Task: estimate the GGA-PBE result for Ti3VSi4 in Pmmm.
Answer: volume 14.3 Å³/atom

Q: What does GGA-PBE give for VGeSi in I4mm?
A: The volume is 13.9 Å³/atom.

Task: estimate the r2SCAN meta-GGA result for ZrCo6Ge3Si3 in P-6m2, #187 (-0.8% axial strain in the [1-100] direction).
Answer: volume 12.3 Å³/atom

Q: What does r2SCAN+D3(BJ) give for NbPtTe4 in P2/m, #10?
A: The volume is 27.0 Å³/atom.

Experimentally, SiO2 (P3221) has a volume of 12.55 Å³/atom (diffraction).
Task: estimate the SevenNet-l3i5 (machine-learned potential) result for low quartz (SiO2).
Answer: volume 13.4 Å³/atom

Experiment gives unstrained HgAl2Se4 (I-4) a volume of 24.99 Å³/atom (diffraction).
Q: What does MACE-MPA-0 (machine-learned potential) give for defect chalcopyrite HgAl2Se4 in I-4, #82 (+3% (110) biaxial strain)?
A: The volume is 28.1 Å³/atom.

Q: What does MACE-MPA-0 (machine-learned potential) give for MgCdZn4S6 in R3m (-1% biaxial strain in the (11-20) plane)?
A: The volume is 21.4 Å³/atom.

Experimentally, unstrained BaSnO3 (Pm-3m) has a volume of 13.87 Å³/atom (diffraction).
Q: What does rigid-ion Morse (force field) give for cubic perovskite BaSnO3 (-2.4% (110) biaxial strain)?
A: The volume is 13.6 Å³/atom.

Task: estimate the GGA-PBEsol result for MoVC2 in P-3m1, #164.
Answer: volume 9.7 Å³/atom

Measurements on KMgF3 (Pm-3m) find a volume of 12.67 Å³/atom (diffraction).
Task: estimate the PBEsol+D3(BJ) result for cubic perovskite KMgF3.
Answer: volume 12.3 Å³/atom

Task: estimate the PET-OMat-S (machine-learned potential) result for ordered Ga0.5Al0.5P0.5Sb0.5 in R3m, #160.
Answer: volume 25.1 Å³/atom

Q: What does SevenNet-0 (machine-learned potential) give for Ti3Cu2Al in Pmmn, #59?
A: The volume is 15.1 Å³/atom.

In experiments on MoAl3 (Cm), the volume is 15.11 Å³/atom (diffraction).
Q: What does GGA-PBE give for D022 MoAl3?
A: The volume is 15.2 Å³/atom.

Task: estimate the MACE-MPA-0 (machine-learned potential) result for ordered CdScAl0.5Ga0.5O4 in Pm, #6.
Answer: volume 12.4 Å³/atom

Task: estimate the GGA-PBE result for ZrSn3O8 in I-42m, #121.
Answer: volume 11.8 Å³/atom

Task: estimate the GFN1-xTB (tight binding) result for Bi3SbSeTe5 in Pm, #6.
Answer: volume 29.4 Å³/atom